{"formula": "HfSn2Te6", "sg": "C2/m, #12", "xc": "r2SCAN+D3(BJ)", "mean atomic volume [A^3/atom]": 32.2}
{"formula": "Al2Ir", "sg": "I41/amd, #141", "xc": "MACE-MPA-0 (machine-learned potential)", "mean atomic volume [A^3/atom]": 15.8}
{"formula": "HfTiZn4Al6", "sg": "I-42m, #121", "xc": "PBEsol", "mean atomic volume [A^3/atom]": 16.5}
{"formula": "L12 TiAl3", "case": "+0.75% biaxial strain in the (001) plane", "xc": "rSCAN", "mean atomic volume [A^3/atom]": 15.6}
{"formula": "Ca6SO2Cl6", "sg": "P-31m, #162", "xc": "vdW-DF-cx", "mean atomic volume [A^3/atom]": 22.1}
{"formula": "C12H24N2S2", "sg": "P-1, #2", "case": "at 1.5 GPa", "xc": "HSE06+D3(BJ)", "mean atomic volume [A^3/atom]": 8.0}
{"formula": "Ti4FeCu3", "sg": "P4/mmm", "xc": "r2SCAN", "remark": "doubtful", "mean atomic volume [A^3/atom]": 14.1}
{"formula": "hcp Ru", "sg": "P63/mmc", "case": "+1.5% uniaxial strain along [11-20]", "xc": "PBEsol", "mean atomic volume [A^3/atom]": 13.4, "expt.": "unstrained Ru (P63/mmc): volume 13.57 Å³/atom (diffraction)"}
{"formula": "Fe2Pd3Ni3", "sg": "Pm", "xc": "PET-OMat-S (machine-learned potential)", "mean atomic volume [A^3/atom]": 12.9}
{"formula": "CaCdOS", "sg": "P63mc, #186", "case": "+1% uniaxial strain along [0001]", "xc": "SCAN", "mean atomic volume [A^3/atom]": 19.6}
{"formula": "L12 YTl3", "xc": "r2SCAN+rVV10", "mean atomic volume [A^3/atom]": 26.1, "expt.": "volume 25.71 Å³/atom (diffraction)"}
{"formula": "KScBi2O6", "sg": "R3, #146", "case": "R3 order with 38% unlike pairs", "xc": "HSE06", "mean atomic volume [A^3/atom]": 14.6}
{"formula": "CuCr5Se8", "sg": "F-43m, #216", "case": "-1.2% biaxial strain in the (001) plane", "xc": "MACE-MPA-0 (machine-learned potential)", "mean atomic volume [A^3/atom]": 20.8}
{"formula": "SiBi4Se7", "sg": "P-3m1, #164", "case": "-3% biaxial strain in the (0001) plane", "xc": "rVV10", "mean atomic volume [A^3/atom]": 27.7}
{"formula": "Ba2CoAuN2", "sg": "Pmmm, #47", "xc": "r2SCAN", "mean atomic volume [A^3/atom]": 20.4}
{"formula": "NiCO5", "sg": "P1, #1", "case": "spins parallel", "xc": "r2SCAN+rVV10", "mean atomic volume [A^3/atom]": 10.9}
{"formula": "Ba2WTiO6", "sg": "Fm-3m, #225", "xc": "LDA", "mean atomic volume [A^3/atom]": 12.5}
{"formula": "RuPt2NiAl4", "sg": "Cmmm, #65", "xc": "PBEsol", "mean atomic volume [A^3/atom]": 13.3}
{"formula": "Mn5FePt2Ni8", "sg": "P-1, #2", "case": "-1% biaxial strain in the (001) plane", "xc": "PBEsol", "mean atomic volume [A^3/atom]": 11.6}
{"formula": "C2H6Cl5SeTa", "sg": "Cmc21, #36", "case": "at 1 GPa", "xc": "rVV10", "mean atomic volume [A^3/atom]": 16.0}
{"formula": "Hf3InP", "sg": "Cmcm, #63", "case": "+2.4% uniaxial strain along [010]", "xc": "MACE-MPA-0 (machine-learned potential)", "mean atomic volume [A^3/atom]": 20.8}
{"formula": "Mn4SSe3", "sg": "Amm2, #38", "xc": "r2SCAN", "remark": "not the ground state", "mean atomic volume [A^3/atom]": 25.1}
{"formula": "MgPb3Sn2S6", "sg": "P3m1, #156", "case": "-1.5% biaxial strain in the (0001) plane", "xc": "r2SCAN", "mean atomic volume [A^3/atom]": 24.0}
{"formula": "Sn2HgZnS4", "sg": "Cm, #8", "xc": "HSE06", "mean atomic volume [A^3/atom]": 24.7}